{"compound": "thiospinel CuRh2S4", "method": "revTPSS", "magnetization M [μ_B/atom]": 0.00}
{"compound": "K2SiO3", "space_group": "P21/c", "method": "BLYP", "remark": "it relaxed far from the starting structure", "calculated band-gap energy [eV]": 3.61}
{"compound": "Ruddlesden-Popper Ba3Zr2S7", "space_group": "P4_2/mnm, tetragonal", "experimental value": "a = 7.079, c = 25.437 Å (n=2 Ruddlesden-Popper, with octahedral rotation, single crystal, single-crystal X-ray diffraction)", "method": "optB88-vdW", "lattice constant a [Å]": 7.120, "unit-cell parameter c [Å]": 25.361}
{"compound": "B1 BaS", "system": "geometry: r2SCAN-rVV10", "experimental value": "refractive index = 2.155 (at 589 nm, 298 K)", "method": "r2SCAN+rVV10 with independent particles and r2SCAN+rVV10's gap, at 589 nm", "refr. index": 2.33, "optical anisotropy Δn": 0.000}